Computed values

We ran r²SCAN+U on NaMnCl3 [R-3] and found that its dE_g/dP is -49.3 meV/GPa, its calculated band-gap deformation potential dE_g/d ln V is 1.54 eV, its calculated derivative of the smallest direct gap with respect to ln V is 1.48 eV, its log-log slope of magnetic moment versus volume is 0.01 and its B is 31.1 GPa.
We ran r²SCAN+rVV10 on CaMnSrTe3 [Cmcm, No. 63] and found that its dE_g/dP is -73.5 meV/GPa, its calculated band-gap deformation potential dE_g/d ln V is 2.22 eV, its calculated derivative of the smallest direct gap with respect to ln V is 2.30 eV, its log-log slope of magnetic moment versus volume is 0.07 and its B is 30.2 GPa.
When Gd3MnAlS7 [P63] is calculated with DFT-r2SCAN, the dE_g/dP is -12.2 meV/GPa, the calculated band-gap deformation potential dE_g/d ln V is 0.77 eV, the calculated derivative of the smallest direct gap with respect to ln V is 0.60 eV, the log-log slope of magnetic moment versus volume is 0.04 and the B is 62.8 GPa.
When BaCdAs2O7 [P-1] is calculated with DFT-r2SCAN, the dE_g/dP is 33.3 meV/GPa, the calculated band-gap deformation potential dE_g/d ln V is -2.10 eV, the calculated derivative of the smallest direct gap with respect to ln V is -2.76 eV and the B is 63.0 GPa.
When AlLa3S7Zn [P6_3, No. 173] is calculated with DFT-r2SCAN, the dE_g/dP is -43.5 meV/GPa, the calculated band-gap deformation potential dE_g/d ln V is 2.50 eV, the calculated derivative of the smallest direct gap with respect to ln V is 2.35 eV and the B is 57.4 GPa.
We ran r²SCAN+rVV10 on AlKTe2 [I4/mcm, No. 140] and found that its dE_g/dP is -30.5 meV/GPa, its calculated band-gap deformation potential dE_g/d ln V is 0.71 eV, its calculated derivative of the smallest direct gap with respect to ln V is 0.08 eV and its B is 23.3 GPa.
We ran DFT-r2SCAN on ZnWO4 [P2/c] and found that its dE_g/dP is -5.0 meV/GPa, its calculated band-gap deformation potential dE_g/d ln V is 0.79 eV, its calculated derivative of the smallest direct gap with respect to ln V is 0.43 eV and its B is 158 GPa. In experiments on it, the bulk modulus is 145 GPa (wolframite, powder, high-pressure x-ray diffraction).
We ran r²SCAN+rVV10 on C16H14BN6Tl [P21] and found that its dE_g/dP is -160 meV/GPa, its calculated band-gap deformation potential dE_g/d ln V is 2.04 eV, its calculated derivative of the smallest direct gap with respect to ln V is 2.07 eV and its B is 12.8 GPa.